Ni (Fm-3m) by DFT (PBE) → total magnetic moment per atom 0.6 μB per atom; vs measured: saturation moment per atom = 0.6 μB (bulk value)
Fe3Ga, (111) film, about 8 Å thick, with Mn for the outermost Fe by DFT-LDA → total magnetic moment per atom 2.0 μB per atom
platinum chromium antimonide (PtCrSb2) (P-3m1) by DFT (PBE) → total magnetic moment per atom 0.9 μB per atom
CrGaS2Br2 (Pmm2), nanosheet, 2 monolayers by DFT (PBEsol) → total magnetic moment per atom 0.5 μB per atom
intermetallic Co2Pd (001) (Immm), 4.0 Å slab by DFT (PBEsol) → total magnetic moment per atom 1.4 μB per atom
manganese cadmium silicide (Mn2CdSi) (P4/mmm) by rVV10 → total magnetic moment per atom 1.1 μB per atom
cobalt aluminide (CoAl), (100)-oriented film, thickness t ≈ 8 Å (ordered-cell indices), Ge substitution at the outermost Al sites by DFT (PBE) → total magnetic moment per atom 0.3 μB per atom
Fe6AlAsN2 (I-42m), (100) surface, 5.2 Å film by DFT (PBEsol) → total magnetic moment per atom 1.0 μB per atom
CuAl2-type iron distannide (101), 4.1 Å slab by DFT-LDA (remark: not the ground state) → total magnetic moment per atom 0.7 μB per atom
iron nickel boride (Fe3NiB2) (Fmm2), (110) surface, 7.2 Å slab by DFT (PBEsol) → total magnetic moment per atom 1.1 μB per atom
titanium chromium nitride (TiCrN2) (P4/mmm) by WC → total magnetic moment per atom 0.6 μB per atom
Heusler MnCo2Si (Fm-3m) by PW91 → total magnetic moment per atom 1.2 μB per atom; vs measured: saturation moment per atom = 1.268 μB (L2_1 full Heusler, 4 K, neutron diffraction)
Cr2Ti2HfZrN6 (C2) by DFT (PBE) → total magnetic moment per atom 0.4 μB per atom
Fe2B (I4/mcm), (101) surface, 6.4 Å film by DFT (PBEsol) → total magnetic moment per atom 1.3 μB per atom
intermetallic IrCo6 (R-3) by DFT (PBEsol) → total magnetic moment per atom 1.3 μB per atom
intermetallic CoFe (010) (Cmmm), 8.0 Å slab by DFT (PBEsol) → total magnetic moment per atom 2.2 μB per atom
manganese antimonide (MnSb) (P63/mmc) by r2SCAN meta-GGA → total magnetic moment per atom 1.9 μB per atom; vs measured: saturation moment per atom = 1.75 μB (0 K)
La3GdPt4Bi4 (P-43m) by r2SCAN meta-GGA → total magnetic moment per atom 0.6 μB per atom
VNiSi (F-43m), (110) surface, 7.7 Å film by DFT (PBEsol) → total magnetic moment per atom 0.0 μB per atom
manganese ruthenium oxide (MnRuO3) (R3c) by DFT (PBE) → total magnetic moment per atom 0.6 μB per atom
intermetallic CoNiCu (P3m1) by DFT (PBEsol) → total magnetic moment per atom 0.7 μB per atom
B20-type manganese monogermanide (001), 7.0 Å slab by rSCAN → total magnetic moment per atom 1.4 μB per atom
intermetallic Fe3CoNi2 (010) (C2/m), 5.4 Å slab by DFT (PBEsol) → total magnetic moment per atom 2.0 μB per atom
CoFe3 (P4/mmm), (110) surface, 7.9 Å film by PW91 → total magnetic moment per atom 2.4 μB per atom
CrGeTe2 (001) (Pnnm), 6.1 Å slab by DFT (PBE) → total magnetic moment per atom 1.0 μB per atom
intermetallic NiCu2, (010)-oriented film, ≈11 Å thick, Cu → Ag substitution at the outermost Cu sites by DFT-LDA (remark: doubtful) → total magnetic moment per atom 0.0 μB per atom
NbMnGe4 (C2/m), (100) surface, 8.4 Å film by DFT (PBE) → total magnetic moment per atom 0.4 μB per atom
L11 NiCu (R-3m) by DFT (PBEsol) (remark: doubtful) → total magnetic moment per atom 0.1 μB per atom
Ni2Cl3Br (C2/m), nanosheet, 1-layer slab by DFT-LDA → total magnetic moment per atom 0.7 μB per atom
beta-iron monoboride (010), 5.9 Å slab by DFT (PBEsol) → total magnetic moment per atom 0.6 μB per atom
iron sesquioxide (Fe2O3) (R-3c) by vdW-DF-C09 → total magnetic moment per atom 0.4 μB per atom; vs measured: Fe2O3 (γ): saturation moment per atom = 0.46 μB (0 K)
chromium titanium hafnium nitride (CrTiHfN3) (Imm2), (010) surface, 4.3 Å slab by optB88-vdW → total magnetic moment per atom 0.5 μB per atom